First-principles data

Compound & Space group & Case & expt. & Functional & Remark & Result \\
\hline
HgSnF6 & R-3, No. 148 & - & - & DFT-PBEsol & - & c-axis length 15.01 Å; calculated density 5.698 g/cm^3; mean nearest-neighbour distance 2.024 Å \\
ordered Mg0.4Cd0.6S & R-3m, No. 166 & in the unit cell of Mg2Pb3S5 & - & DFT (r2SCAN) & without LO-TO splitting & highest optical phonon frequency at Γ 301 cm^-1 \\
NaCl-type strontium monosulfide & - & - & a = 6.01 Å (diffraction), density = 3.7 g/cm³ (NaCl type) & DFT (r2SCAN) & - & lattice parameter a 6.047 Å; calculated density 3.596 g/cm^3; mean nearest-neighbour distance 3.023 Å; shortest S nearest-neighbour distance 3.023 Å; largest S–ligand distance in the first coordination shell 3.023 Å \\
Al3PAs2 & P3m1, No. 156 & +2.4% (0001) biaxial strain & - & DFT (LDA) & - & total energy per atom referenced to zero strain 12.96 meV per atom; ⟨σ_∥⟩ (tension positive) 3.886 GPa \\
WGe2 & I4/mmm & - & - & PET-OMAD-S (machine-learned potential) & - & Voigt–Reuss–Hill shear modulus 138.8 GPa; isotropic Young's modulus in the Voigt–Reuss–Hill (VRH) scheme 333.7 GPa; elastic stiffness c11 337.7 GPa; elastic stiffness c12 118.0 GPa; elastic stiffness c13 92.52 GPa; elastic stiffness c33 401.8 GPa \\
Lu2PdAg & P4/mmm, No. 123 & - & - & DFT (r2SCAN) & - & mean atomic volume 21.0 Å3/atom \\
Lu4SnC2Sb & P-6m2, No. 187 & - & - & DFT (r2SCAN) & - & calculated density 9.843 g/cm^3; mean nearest-neighbour distance 2.607 Å; lattice parameter a 3.549 Å; c-axis length 14.91 Å; average distance from the Lu site to its 3 nearest neighbors 2.416 Å \\
B2PSb & R3m & +3% biaxial strain in the (0001) plane & - & PET-OMat-S (machine-learned potential) & - & total energy per atom referenced to zero strain 23.14 meV per atom; ⟨σ_∥⟩ (tension positive) 7.956 GPa \\
AlB4N5 & I-4m2, No. 119 & -0.75% (001) biaxial strain & - & GFN1-xTB (tight binding) & - & mean atomic volume 6.8 Å3/atom \\
ordered Mo0.25W0.75O3 & P1, No. 1 & - & - & PET-OMat-S (machine-learned potential) & - & Voigt–Reuss–Hill shear modulus 57.06 GPa; isotropic Young's modulus in the Voigt–Reuss–Hill (VRH) scheme 117.2 GPa; highest Γ-point phonon frequency of the simulation cell 1000 cm^-1; mixing enthalpy with respect to P21/c WO3 and P21/c MoO3 9.855 meV per atom; ν_VRH 0.027; polycrystalline longitudinal sound velocity 4.374 km/s \\
In4AlAs3Sb2 & R3m & - & - & MACE-MPA-0 (machine-learned potential) & - & lowest optical-branch frequency at the BZ center (negative for an imaginary mode) 26.86 cm^-1 \\
KPbSb & P4/nmm, No. 129 & - & - & DFT (r2SCAN) & doubtful: it includes the strain energy of another functional's geometry & formation enthalpy -0.36 eV per atom \\
Mn (elemental manganese) & R-3m, No. 166 & P = 10 GPa & - & MEAM (force field) & - & lowest optical-branch frequency at the BZ center (negative for an imaginary mode) 80.87 cm^-1 \\
Zr2CuAs4 & P-4m2, No. 115 & under biaxial strain of +1.5% in the (001) plane, other dimensions fixed & - & DFT-PBEsol & - & calculated bandgap energy 0.00 eV \\
MgCd4Se3Te2 & R3m, No. 160 & - & - & PET-MAD-S 1.6 (machine-learned potential) & - & K_0 43 GPa \\
Sr2PtO4 & Cmmm, No. 65 & - & - & DFT (r2SCAN) & - & static k value 10.3 \\
orthorhombic indium(II) sulfide & - & - & volume = 23.29 Å³/atom (diffraction) & PET-MAD-S 1.6 (machine-learned potential) & - & mean atomic volume 24.7 Å3/atom \\
LaNi2Ga2 & I4/mmm, No. 139 & - & - & MACE-MPA-0 (machine-learned potential) & doubtful: the cell is unstable against strain in DFT & elastic stiffness c11 117.0 GPa; elastic stiffness c12 38.09 GPa; elastic stiffness c13 58.80 GPa; elastic stiffness c33 102.2 GPa; elastic stiffness c44 -5.75 GPa \\
Ti3TaNi2 & Fmm2, No. 42 & in the unit cell of Zr3TaNi2 & - & DFT (r2SCAN) & - & mean nearest-neighbour distance 2.662 Å; average distance from the Ti site to its 15 nearest neighbors 3.104 Å \\
Sr2AgZn & Amm2, No. 38 & - & - & DFT (r2SCAN) & - & mean atomic volume 31.6 Å3/atom \\
ZnSbO2I & P21/m, No. 11 & - & - & hybrid DFT (HSE06) & doubtful: it relaxed to a cell whose proportions differ from the given one's by over 8% & lowest optical-branch frequency at the BZ center (negative for an imaginary mode) 21.47 cm^-1 \\
Tl2SnMg2Te4 & C2/m, No. 12 & - & - & DFT-PBEsol & - & formation enthalpy -0.48 eV per atom \\
Pd3Nb2O8 & P-1, No. 2 & in the unit cell of Cu3Nb2O8 & - & vdW-DF-cx & - & electronic DOS in a window of about ±0.4 eV centered on the Fermi energy 0.302 states/eV per atom \\
Si3GeSn2 & I-4m2, No. 119 & - & - & DFT-PBEsol & - & lowest optical-branch frequency at the BZ center (negative for an imaginary mode) 60.35 cm^-1 \\
Si5GeS12 & C2, No. 5 & - & - & DFT (r2SCAN) & - & average bond length from Si to its 4 closest atoms 2.140 Å \\
Ti6CuTe2 & P-62m, No. 189 & - & - & DFT-PBEsol & - & elastic stiffness c44 65.70 GPa; ν_VRH 0.288; polycrystalline longitudinal sound velocity 5.718 km/s; v_t (polycrystal) 3.122 km/s; Debye temperature Θ_D from the average sound velocity 402.1 K \\
CoPdNi2 & P4/mmm, No. 123 & - & - & r²SCAN+SOC & - & electronic DOS in a window of about ±0.2 eV centered on the Fermi energy 1.272 states/eV per atom; maximum atom-resolved spin moment 2.139 μB; magnitude of the largest atomic orbital magnetic moment 0.107 μB \\
Cd2Br3Cl3 & C2 & at 1 GPa & - & DSH & - & calculated lowest direct bandgap 5.034 eV \\
RbRaF6 & Pm-3, No. 200 & under uniaxial strain of +2% in the [001] direction & - & DFT-PBEsol & without LO-TO splitting & highest optical phonon frequency at Γ 336 cm^-1 \\
NiHgF6 & R-3, No. 148 & - & - & PET-OMat-S (machine-learned potential) & - & lowest optical-branch frequency at the BZ center (negative for an imaginary mode) 81.80 cm^-1 \\
NiAuAg2 & R3m, No. 160 & - & - & AM05 & - & electronic DOS in a window of about ±0.2 eV centered on the Fermi energy 0.689 states/eV per atom; avg. Fermi velocity v_F 4.584 10⁵ m/s; spin polarization ratio near the Fermi energy -39.16 %; maximum atom-resolved spin moment 0.336 μB \\
Cs4Cu4Te3Se & Cm, No. 8 & - & - & DD-PBE0 & - & calculated bandgap energy 3.24 eV \\